Computed values

Fe1 Ga1 K2 O4 (#82) by r2SCAN+rVV10 → calculated band gap 2.39 eV
Cu2 Lu1 S4 Sc1 (#156) by HSEsol → calculated band gap 2.04 eV
Mn1 Os1 Y1 (#74) by r²SCAN → calculated band gap 0.00 eV
MnF3 (C2/c) by HSE → calculated band gap 2.35 eV
Li8Pd9Pb3 (R-3m) by r²SCAN → calculated band gap 0.00 eV
elpasolite Cs2NaScF6 by HSE → calculated band gap 9.43 eV
Ag2 Ba1 Ge1 S4 (#121), start: HSE06 by GW (G0W0 from HSE06) → calculated band gap 2.01 eV; vs experiment: band gap 2.02 eV (powder, UV-Vis-NIR diffuse reflectance)
C1 N1 (#58) by HSE → calculated band gap 5.22 eV
trigonal Ge2Sb2Te5 by HSE → calculated band gap 0.56 eV; vs experiment: optical gap 0.5 eV (hexagonal)
Cd1 N1 Y3 (#221) by r²SCAN → calculated band gap 0.00 eV
Gd1 Pt1 (#62) by GGA-PBE → calculated band gap 0.00 eV
La1 Te4 Tl1 (#125) by HSE → calculated band gap 0.81 eV
BaAc2Th2O8 (R-3m) by r²SCAN → calculated band gap 3.46 eV
Hf1 Li1 O3 Rb1 (#12) by r2SCANh → calculated band gap 5.16 eV
B50 Li2 O18 Si5 (#1) by r2SCAN+rVV10 → calculated band gap 1.35 eV
Cr2ReO6 (P42/mnm) by r²SCAN → calculated band gap 0.27 eV
Al1 Cu1 Po4 Zn2 (#31) by r²SCAN → calculated band gap 0.16 eV
GdPt3Ga6 (P-6m2) by r²SCAN → calculated band gap 0.00 eV
B4 Ba1 Rh6 (#191) by r²SCAN → calculated band gap 0.00 eV
Cl1 F7 Sn2 (#99) by HSE → calculated band gap 3.82 eV
F2 Hg2 O1 (#63) by HSE → calculated band gap 1.43 eV
Cs2CuSb (C2/m) by HSE → calculated band gap 1.47 eV
VCl3 (R-3) by r2SCAN+rVV10 → calculated band gap 0.51 eV; vs experiment: VCl3 (R-3): band gap 2.08 eV (film, 1 layer, 4.3 K, scanning tunnelling spectroscopy)
Eu1 O4 S1 (#63) by GGA-PBE → calculated band gap 0.58 eV